Computed values

With MACE-MPA-0+D3(BJ) (machine-learned potential), we obtain for Mo2Se3Te (Imm2) ((010) in-plane biaxial strain of +3%, no out-of-plane cell relaxation) an energy relative to the unstrained structure of 20.21 meV atom⁻¹ and a mean in-plane stress σ∥ (positive = tensile) of 4.600 GPa.
With MACE-MPA-0 (machine-learned potential), we obtain for Na2TeO (P31m) a volume per atom of 23.4 Å³ per atom.
With optB86b-vdW, we obtain for VHfO4 (I41md) a DOS near EF (about ±0.4 eV) of 0.375 states/eV per atom, a spin polarization around the Fermi energy of 95.46 % and a maximum site-projected spin moment of 1.004 Bohr magnetons.
Calculations on Ge2SiN4 (P21/m) (-1.5% (001) biaxial strain) with LDA yield an energy relative to the unstrained structure of 6.599 meV atom⁻¹ and a mean in-plane stress σ∥ (positive = tensile) of -6.356 GPa.
Calculations on Ga3ScO6 (P-3m1) with GGA-PBEsol (remark: doubtful) yield a hole effective mass (harmonic mean over directions) of 0.727 m_e.
With GGA-PBEsol, we obtain for TaRuSr2O6 (P4/mmm) (+0.8% (001) biaxial strain) a DOS near EF (about ±0.2 eV) of 0.307 states/eV per atom, a spin polarization around the Fermi energy of -20.83 %, a maximum site-projected spin moment of 0.724 Bohr magnetons, an energy relative to the unstrained structure of 2.087 meV atom⁻¹ and a mean in-plane stress σ∥ (positive = tensile) of 3.551 GPa.
With GGA-PBEsol, we obtain for YbZn2Sb2 (P-3m1) (on the lattice of YbMg2Sb2) a bulk elastic modulus of 29 GPa.
With r²SCAN, we obtain for SnGe4Si (Imm2) a computed lowest direct band-gap energy E_dir of 0.215 eV.
With HSE06@PBE, we obtain for Cd3S2Se (C2) (on the lattice of Hg3S2Se) a computed lowest direct band-gap energy E_dir of 1.171 eV.
Calculations on Ti2Pb4Sb2O13 (Imm2) (-0.75% (100) biaxial strain) with GGA-PBE yield a largest Pb–ligand distance in the first coordination shell of 2.901 angstrom and an out-of-plane strain normal to (100) of 0.514 %.
Calculations on In2ScYN4 (Pmmm) (uniaxially strained by +3% along [001]) with GGA-PBEsol yield a volume per atom of 12.9 Å³ per atom.
With GGA-PBEsol, we obtain for TlAgGe2O6 (R-3) a mass density of 6.535 g/cc, a mean nearest-neighbour distance of 2.019 angstrom, a unit-cell parameter a of 5.240 angstrom, a length of lattice vector c of 17.74 angstrom and an average distance from the Tl site to its 6 nearest neighbors of 2.244 angstrom.
Calculations on an isolated sheet of CdSn3O4 (same cell size and shape as Sn3ZnO4) with GGA-PBEsol (remark: doubtful) yield an E_vac − E_VBM of 5.35 eV.
Experimentally, CuBr (F-43m) at ambient pressure has a highest zone-centre phonon of 135 cm⁻¹ (77 K, inelastic neutron scattering). With GFN1-xTB (tight binding), we obtain for SC16 copper monobromide (external pressure of 2 GPa) (remark: without LO-TO splitting) a highest Γ-point phonon frequency of 203 cm-1.
Calculations on SnSiO4 (P2) (-1% uniaxial strain along [010]) with PBEsol+D3 yield an average electron effective mass of 0.46 m_e.
With PBE+D3(BJ), we obtain for InGa2P2As (Imm2) (uniaxially strained by -1.6% along [100]) a computed energy band gap of 0.64 eV.